| crystal | space group | case | measured | theory | remark | result |
|---|---|---|---|---|---|---|
| CdZn2TeIBr3 | Imm2 | - | - | r²SCAN | - | static ε<sub>r</sub> 7.2 |
| Mg<sub>6</sub>B<sub>2</sub>N | P-6m2, hexagonal | spin-orbit: if heavy | - | r2SCAN with the coupling to phonons | - | Sommerfeld coefficient γ (r2SCAN, SOC-corrected where applicable) 9.34 mJ/(mol K²) |
| HfRu2Ir2Ga2Al | R3m | - | - | r2SCAN+rVV10 | - | volumetric mass density 13.56 g/cm^3; E<sub>hull</sub> (compound itself excluded from the hull) 22 meV per atom; atomization energy per atom 6.40 eV per atom; total density of states (TDOS) at E<sub>F</sub> 0.22 per eV per atom |
| 2H-GeSi | - | - | - | HSE | - | computed smallest valence-to-conduction band separation at the same k-point 1.10 eV |
| KNaSn<sub>2</sub>Sb<sub>2</sub> | P3m1, trigonal | temperature: 300, bands: hse06, carriers: electrons, doping: 19 | - | strained cells' levels (r2SCAN, without spin-orbit coupling) | - | conduction-band deformation potential 1.6 eV |
| BaAu<sub>2</sub>Ge<sub>2</sub>(103) surface | I4/mmm, tetragonal | - | - | r²SCAN | - | surface energy γ 0.55 J m-2 |
| niobium oxydiiodide (NbOI<sub>2</sub>) | C2, monoclinic | - | - | r2SCAN, static, by perturbation theory | - | static SHG d<sub>max</sub> (parallel polarizations) 40.22 pm/V; powder-averaged static SHG coefficient 17.41 pm/V |
| CePtSn | F-43m, cubic | - | CePtSn (Pna21): volume 23.07 Å³/atom (diffraction) | r²SCAN | - | cell volume per atom 25.0 Å3/atom |
| BaCa<sub>2</sub>MgCd<sub>5</sub>AsP<sub>5</sub> | P3m1, trigonal | - | - | r²SCAN | - | ratio of the r2SCAN band gap to the average electron effective mass 5.1 eV/mₑ |
| Si<sub>4</sub>B<sub>3</sub>O<sub>11</sub>N | P-6, hexagonal | - | - | r²SCAN | - | cell volume per atom 12.3 Å3/atom |
| HfNNbO3 | P2_1 | - | - | HSE | - | ε<sub>∞</sub> 5.90; frequency of the lowest-lying optic mode at the zone centre 126 cm⁻¹; highest Γ-point phonon frequency including LO–TO splitting 819 cm⁻¹ |
| SnGeSeS | P2<sub>1</sub>/m, monoclinic | wavelength: 670, thickness: 2500, diameter: 30, bias: 5, gap: HSE06, bands: semilocal, shift: 0.36 | - | a photodiode's simulation (drift-diffusion from r2SCAN+rVV10 and HSE06, with an input set by hand) | with an input set by hand | photodiode cut-off frequency 5.27 GHz; quantum efficiency at a wavelength of 670 nm 75 %; η × f<sub>3dB</sub> 3.94 GHz; saturation current density J<sub>sat</sub> 1739.6 A/cm² |
| Nd<sub>7</sub>ThB<sub>48</sub> | P4/mmm, tetragonal | - | - | r²SCAN | - | minimum plasma energy over polarizations 4.28 eV; ratio of the second-largest to the largest principal plasma energy 1; solar absorptance of a flat surface 42 %; daylight transmittance at a film thickness of 200 nm 6 %; plasmonic figure of merit −ε′/ε″ at 555 nm 0.00; reflectivity R(λ = 555 nm) 12 % |
| LiSrGa<sub>2</sub>AlN<sub>4</sub> | P4<sub>2</sub>/m, tetragonal | - | - | r2SCAN+rVV10 | - | elastic shear modulus 82 GPa; modulus of elasticity 205 GPa |
| LiMoOCl<sub>2</sub>F<sub>3</sub>(010) surface | C2/m, monoclinic | - | - | r2SCAN+rVV10 | may be polar | surface energy γ 0.34 J m-2 |
| ZnTi<sub>3</sub>N<sub>2</sub> | P6<sub>3</sub>/mmc, hexagonal | - | - | r²SCAN | - | total magnetic moment per atom 0.00 μ_B/atom |